Calculated properties

orthorhombic perovskite AlScO3 | hybrid DFT (HSE06) | calculated band gap 6.6 eV
GaLiSe2 [R3m] | DFT (PBE) | volume 24 Å³ per atom [experiment: GaLiSe2 (Pna21): volume = 22.98 Å³/atom (diffraction)]
OsMoTa2 [Fm-3m] | DFT-LDA | volume 16 Å³ per atom
IrCo [R-3m], -1.2% uniaxial strain along [0001] | optB88-vdW | net magnetic moment 0.0 μB per atom
CuMnVF6 [P42nm] | DFT-LDA | density of states within about 0.4 eV of the Fermi level 0.542 states/eV per atom | spin polarisation near the Fermi level 88.78 % | largest spin moment on one atom 4.390 μB
Al4Cu3Ag3La2 [Amm2] | LDA (VWN) | density of states within about 0.4 eV of the Fermi level 0.457 states/eV per atom
GaInS2 [P-6m2] | PBEsol+D3 (remark: doubtful: it includes the strain energy of another functional's geometry) | formation energy -0.7 eV per atom
InLa3 [P6_3/mmc], -2.4% biaxial strain in the (10-10) plane | DFT (PBEsol) | density of states within about 0.2 eV of the Fermi level 1.232 states/eV per atom | energy relative to the unstrained cell 8.036 meV/atom | mean in-plane stress, positive in tension -1.806 GPa
MoSeTe, atomically thin sheet, +3% biaxial strain in its plane | DFT (r2SCAN) (remark: doubtful) | electron affinity 4.6 eV
AuAgO [P4/mmm] | SevenNet-0 (machine-learned potential) | volume 16 Å³ per atom
In4Se3S [P-6m2] | PBE+D3(BJ) | density 5.323 g/cm³ | mean distance to the nearest neighbour 2.627 Å | lattice constant a 3.994 Å | lattice constant c 32.89 Å
Ti3WSi4 [Pm], at 7.5 GPa | DFT (PBE) | longest distance from Ti to its first shell of neighbours 2.703 Å | change in volume -4.079 %
h-BN [P63/mmc], +2% biaxial strain in the (0001) plane | optB88-vdW | calculated smallest direct gap 3.368 eV [experiment: BN (hexagonal layered, P63/mmc): smallest direct gap = 6.36 eV (film, 300 K, photocurrent excitation spectroscopy)]
PbS, sheet | vdW-DF2 | ionization potential 4.7 eV
Rb2TaNbS6 [Fm-3m] | DFT (PBE) (remark: without LO-TO splitting) | highest zone-center phonon frequency 454 cm⁻¹
Fe2Pd3Co [Amm2] | WC | net magnetic moment 1.4 μB per atom